Volume: theory against experiment

Cs2Sb3O(PO4)3 (P-1). Calculations give 17.53 Å³/atom with r2SCAN. In the lab it is 17.13 Å³/atom (302 K, diffraction).

C18H18O5 (C2). Calculations give 8.79 Å³/atom with r2SCAN+rVV10. In the lab it is 9.27 Å³/atom (298 K, diffraction).

KH2PO4 (P21). Calculations give 12.13 Å³/atom with r2SCAN. Experiment gives 12.29 Å³/atom (293 K, diffraction).

MgSO3·6H2O (R3). Calculations give 8.61 Å³/atom with r2SCAN+rVV10. In the lab it is 8.81 Å³/atom (diffraction).

NdB4 (P4/mbm). Calculations give 10.56 Å³/atom with PBEsol, 10.68 Å³/atom with PBE0, 10.79 Å³/atom with PBE, 10.8 Å³/atom with r2SCAN, 10.68 Å³/atom with SCAN, 10.68 Å³/atom with HSE06, 10.99 Å³/atom with RPBE and 10.34 Å³/atom with LDA. Experiment gives 10.56 Å³/atom (diffraction).

rock-salt YP (Fm-3m). Calculations give 22.78 Å³/atom with MACE-MPA-0 (machine-learned potential), 23.52 Å³/atom with LAK, 21.97 Å³/atom with PBEsol, 22.77 Å³/atom with PBE, 24.21 Å³/atom with vdW-DF2, 21.44 Å³/atom with LDA, 23.86 Å³/atom with BLYP and 22.69 Å³/atom with HSE06. Experiment gives 22.57 Å³/atom (diffraction).

Ca2Ir2Si (C2/c). Calculations give 20.18 Å³/atom with r2SCAN, 19.97 Å³/atom with r2SCAN+rVV10 and 20.56 Å³/atom with PBE. Experiment gives 20.21 Å³/atom (diffraction).

Ba2InSbSe5 (Cmc21). Calculations give 28.19 Å³/atom with LDA, 29.17 Å³/atom with PBEsol, 29.99 Å³/atom with rev-vdW-DF2, 30.43 Å³/atom with PBE0, 29.26 Å³/atom with HSEsol, 30.47 Å³/atom with HSE06, 29.35 Å³/atom with vdW-DF-cx and 30.61 Å³/atom with r2SCAN. In the lab it is 29.56 Å³/atom (153 K, diffraction).

RbCa(CO3)F (P-62m). Calculations give 15.35 Å³/atom with r2SCAN. Measurements give 15.51 Å³/atom (293 K, diffraction).

KIn(SeO3)2 (Pnma). Calculations give 15.54 Å³/atom with r2SCAN. Experiment gives 15.22 Å³/atom (200 K, diffraction).

A-site-ordered perovskite YCu3Mn4O12. Calculations give 9.46 Å³/atom with r2SCAN and 9.56 Å³/atom with r2SCAN+U. Experiment gives 9.54 Å³/atom (diffraction).

Ho2O3 (Ia-3). Calculations give 14.45 Å³/atom with r2SCAN+rVV10 and 14.58 Å³/atom with r2SCAN. Experiment gives 14.80 Å³/atom (diffraction), 14.91 Å³/atom (diffraction) and 14.91 Å³/atom (diffraction).